Q: What does WC give for a neutral germanium vacancy (V_{Ge}) (next to 5 Ge, 2 Nb and 3 Ti) in NbTi3Ge5Si3 (P2, monoclinic) (36-atom cell, from the pure elements) (remark: doubtful: it includes the strain energy of another functional's geometry)?
A: The ΔE_f is 1.81 eV.

Q: What does PBEsol+DMFT give for Cu substituting for Cr in CrRh2Sb (I4/mmm) (1 in 8)?
A: The largest screened d-shell local moment in the paramagnetic phase is 3.791 μB and the largest instantaneous d-shell magnetic moment is 3.969 μB.

Q: What does r2SCAN give for Ag substituting for Pd (6-fold site) in BaPd5 (P6/mmm) (1 in 30)?
A: The lattice parameter along the a axis is 5.548 Å, the lattice parameter c is 4.369 Å, the mean dopant–neighbour distance over the 6 closest atoms is 2.737 Å and the relative change in mean atomic volume is 0.467 %.

Task: estimate the MS2 result for neutral selenium on the tellurium site (Se_{Te}) (site 2 of 3) in ordered Ga2Se1.5Te1.5 (Cm, monoclinic) (30-atom cell, from the pure elements) (remark: doubtful: it includes the strain energy of another functional's geometry).
Answer: ΔE_f -0.43 eV

Task: estimate the r²SCAN+rVV10 result for the (110) facet of PtFe4 (I4/m, tetragonal) (9.2 Å film).
Answer: net spin moment 2.51 μB/atom

Task: estimate the MACE-MPA-0 (machine-learned potential) result for the (001) surface of Hg3ZrSe2Br6 (P21/c) (13.5 Å film).
Answer: surface formation energy 0.17 J/m2

Task: estimate the LDA result for neutral gallium on the aluminum site (Ga_{Al}) (next to 1 As and 3 Sb) in ordered Ga0.5Al0.5As0.25Sb0.75 (P1, triclinic) (32-atom cell).
Answer: calculated width of the largest electronic gap close to E_F 0.201 eV and calculated electronic gap between occupied and empty levels 0.201 eV

Q: What does r2SCAN give for ordered PtSe0.125S0.875 (P1, triclinic)?
A: The energy relative to the composition-weighted average of PtS and PtSe in their P42/m forms is 6.358 meV per atom.

Task: estimate the HSE06 result for the neutral hydrogen interstitial (H_{i}) in TaLa6O12 (R-3, rhombohedral) (38-atom cell, from the pure elements) (remark: doubtful: it includes the strain energy of another functional's geometry).
Answer: ΔE_f -2.99 eV

Task: estimate the PBEsol+D3 result for a neutral barium vacancy (V_{Ba}) (9-fold site) in InBa3Se4Cl (I4/mcm, tetragonal) (36-atom cell, from the pure elements) (remark: doubtful: it includes the strain energy of another functional's geometry).
Answer: ΔE_f 6.73 eV

Q: What does TASK give for Na3Ba2CaSb2Bi (Amm2, orthorhombic)?
A: The electron effective mass is 0.40 m₀.

Task: estimate the PBEsol result for phosphorus at the sulfur position (P_{S}) in TiS2 (titanium disulfide) (I41/amd, tetragonal) (1 in 32).
Answer: substitution energy 2.17 eV

Task: estimate the PBEsol result for a neutral Rh-on-Ga antisite in B2 RhGa (Pm-3m) (32-atom cell, Rh-rich).
Answer: ΔE_f 0.27 eV

Q: What does r2SCAN give for a neutral H interstitial in VNbMo2O10 (P4mm) (28-atom cell)?
A: The DOS near E_F (about ±0.4 eV) is 0.158 states/eV per atom, the spin polarisation near the Fermi level is -11.27 %, the total spin magnetic moment of the cell is 1.196 μB and the largest on-site spin moment is 0.684 μB.

Q: What does vdW-DF-cx give for a neutral palladium vacancy (V_{Pd}) in PdYBa2O6 (Fm-3m, cubic) (40-atom cell)?
A: The DOS near E_F (about ±0.4 eV) is 0.965 states/eV per atom.

Task: estimate the PBEsol result for Cu2CoRu (P4/mmm, tetragonal).
Answer: DOS near E_F (about ±0.4 eV) 1.176 states/eV per atom, spin polarisation near the Fermi level -34.33 % and largest on-site spin moment 1.729 μB

Task: estimate the LDA (VWN) result for Mg3Rh3Ge (R-3m).
Answer: DOS near E_F (about ±0.4 eV) 0.231 states/eV per atom

Task: estimate the HSE06 result for neutral hafnium on the tin site (Hf_{Sn}) in ordered Hf0.5Zr0.5SnS4 (C2/m, monoclinic) (24-atom cell).
Answer: calculated width of the largest electronic gap close to E_F 0.969 eV and calculated electronic gap between occupied and empty levels 0.969 eV

Task: estimate the r2SCAN result for CaRuO3 (calcium ruthenium trioxide) (P6322, hexagonal).
Answer: lattice parameter along the a axis 5.480 Å and lattice parameter c 5.110 Å

Q: What does vdW-DF3-opt1 give for the (010) facet of Sn2Ni2Sr2N (C2/m, monoclinic) (10.4 Å film)?
A: The WF is 3.86 eV.

Q: What does r²SCAN+rVV10 give for carbon at the nitrogen position (C_{N}) (site 2 of 4) in In2NP (P3m1, trigonal) (1 in 12) (remark: doubtful)?
A: The total spin magnetic moment of the cell is 0.183 μB and the largest on-site spin moment is 0.034 μB.

Q: What does PBEsol+SOC give for antimony at the germanium position (Sb_{Ge}) in orthorhombic copper germanate (Pmma, orthorhombic) (25% Sb) (remark: not the ground state)?
A: The calculated electronic gap between occupied and empty levels is 0.000 eV.

Q: What does r²SCAN+D3(BJ)-ATM give for the (100) surface of CaYSe2F (P4/nmm) (5.9 Å film) (remark: doubtful: the cell's symmetry or starting geometry may have kept it from a lower structure)?
A: The EA is 4.72 eV.

Q: What does PBEsol give for the (001) facet of Zn2AgLa (Pnma, orthorhombic) (5.1 Å film)?
A: The DOS near E_F (about ±0.2 eV) is 0.878 states/eV per atom.

Task: estimate the r2SCAN result for a neutral hydrogen vacancy (V_{H}) in NiSrH6 (R-3m, rhombohedral) (32-atom cell).
Answer: total spin magnetic moment of the cell 1 μB and largest on-site spin moment 0.480 μB

Task: estimate the HSE06 result for y-yttrium pyrosilicate.
Answer: lattice parameter along the a axis 5.048 Å, cell parameter along the b axis 8.065 Å and lattice parameter c 7.346 Å
Experimentally, Y2Si2O7 (P21/m) has a = 5.036, b = 8.065, c = 7.327 Å (single crystal, single-crystal X-ray diffraction, on the paper's own axes).

Task: estimate the PBEsol result for ordered YTe0.5Se0.5 (P4mm, tetragonal).
Answer: DOS near E_F (about ±0.4 eV) 0.511 states/eV per atom

Task: estimate the r²SCAN+D3(BJ)-ATM result for Pt4RhTa5 (P4/mmm, tetragonal).
Answer: DOS near E_F (about ±0.4 eV) 0.591 states/eV per atom

Q: What does r2SCAN give for a film with its surfaces parallel to the (11-20) planes of PdMg3 (about 12 Å thick, with Cd for the outermost Mg)?
A: The DOS near E_F (about ±0.2 eV) is 0.457 states/eV per atom.

Task: estimate the BEEF-vdW result for a neutral P-on-N antisite in Ga4NP3 (P3m1) (32-atom cell, from the pure elements).
Answer: ΔE_f -1.30 eV

Q: What does r²SCAN+SOC give for rubidium at the cesium position (Rb_{Cs}) (18-fold site) in Bi2PdCs2 (C2/c, monoclinic) (1 in 12) (remark: doubtful: it includes the strain energy of another functional's geometry)?
A: The substitution energy is 0.20 eV.

Task: estimate the LDA result for the (001) facet of HfY2O5 (Cmcm, orthorhombic) (16.1 Å film).
Answer: EA 1.57 eV